Computed values

[PBE] ScHfCu2 (P4/mmm), -0.5% uniaxial strain parallel to [100]: atomic volume = 17.2 A^3/atom
[PBEsol] Zr10AlSi6Sn (P-31m): atomic volume = 18.4 A^3/atom
[PBEsol] Sn2GeTe3 (P-3m1): atomic volume = 29.3 A^3/atom
[PW91] ordered In0.5Ga0.5As (P3m1): atomic volume = 26.7 A^3/atom
[MACE-MPA-0 (machine-learned potential)] Pb6Ge5Sn (P3m1) (remark: doubtful: it relaxed to a cell whose proportions differ from the given one's by over 8%): atomic volume = 30.0 A^3/atom
[PBEsol] B2 ScRu (Pm-3m), -3% uniaxial strain along [110]: atomic volume = 15.8 A^3/atom; vs experiment: unstrained ScRu (Pm-3m): volume 16.43 Å³/atom (diffraction)
[CHGNet 0.3.0 (machine-learned potential)] Ti2MnFe (P4/mmm): atomic volume = 13.1 A^3/atom
[PET-OMat-S (machine-learned potential)] Y2O3 (R-3c): atomic volume = 14.8 A^3/atom; vs experiment: Y2O3 (Ia-3): volume 14.89 Å³/atom (diffraction)
[MACE-MPA-0 (machine-learned potential)] Ti2VMn2Zn3 (Amm2), +2% biaxial strain in the (001) plane: atomic volume = 14.5 A^3/atom
[rigid-ion Morse (force field)] ordered Mg0.375Zn0.625O (P3m1), (11-20)-plane biaxial strain: -1%: atomic volume = 11.7 A^3/atom
[PBE] CaMgF4 (Cmc2_1): atomic volume = 13.0 A^3/atom
[PET-OMAD-S (machine-learned potential)] MgPt2 (Fd-3m): atomic volume = 16.9 A^3/atom
[optB86b-vdW] CuPt-ordered In0.5Ga0.5P (R3m): atomic volume = 23.2 A^3/atom
[MACE-MPA-0 (machine-learned potential)] Ba2SbTaO6 (R-3): atomic volume = 15.8 A^3/atom
[SevenNet-0 (machine-learned potential)] CdZn2Ga2O6 (R3m): atomic volume = 12.2 A^3/atom
[PET-OMat-S (machine-learned potential)] cubic Sr2FeMoO6: atomic volume = 12.8 A^3/atom; vs experiment: Sr2FeMoO6 (I4/mmm): volume 12.28 Å³/atom (diffraction)
[SevenNet-0 (machine-learned potential)] CsRbPdIBr5 (Imm2): atomic volume = 36.9 A^3/atom
[LDA] GaAlPSb (P3m1): atomic volume = 23.7 A^3/atom
[PBEsol] Ga4NP2As (Amm2), 8 GPa: atomic volume = 17.0 A^3/atom
[r2SCAN+D3(BJ)-ATM] BaSnP2O8 (C2/m), +2.4% uniaxial strain along [001]: atomic volume = 14.2 A^3/atom; vs experiment: unstrained BaSnP2O8 (C2/m): volume 14.13 Å³/atom (293 K, diffraction)
[SevenNet-0 (machine-learned potential)] LaYAl2O6 (I-42m), 16 GPa: atomic volume = 10.0 A^3/atom
[PET-OMat-S (machine-learned potential)] Nb2RhGa (Pmmm): atomic volume = 16.2 A^3/atom
[PBEsol] Sn3SeTe2 (P-3m1), -0.75% biaxial strain in the (0001) plane: atomic volume = 29.2 A^3/atom
[PBE] SnGe6Pb (Pm): atomic volume = 27.7 A^3/atom
[PBEsol] Li3FeN2 (Ibam), +1.2% uniaxial strain parallel to [010]: atomic volume = 8.7 A^3/atom
[PBEsol] CaCuP (P6_3/mmc), (0001)-plane biaxial strain: +0.75%: atomic volume = 18.1 A^3/atom
[PBE] Mn6Pt5Cu (Pmmm), (010)-plane biaxial strain: -0.8%: atomic volume = 14.7 A^3/atom
[MACE-MPA-0 (machine-learned potential)] ordered Ta0.5Nb1.5CN (R-3m), (0001)-plane biaxial strain: -1.6%: atomic volume = 11.0 A^3/atom
[PBEsol] CuCd4As3 (P-6m2), 0.5 GPa: atomic volume = 21.0 A^3/atom
[r²SCAN] In4Ga3N3Sb4 (Cm), 1.5 GPa: atomic volume = 22.4 A^3/atom
[PBEsol] CeNi5 (P6/mmm), at 12 GPa, started as Imm2: atomic volume = 12.4 A^3/atom; vs experiment: CeNi5 (P6/mmm) at ambient pressure: volume 13.72 Å³/atom (diffraction)
[rev-vdW-DF2] SnMoSe4 (P-6m2): atomic volume = 23.0 A^3/atom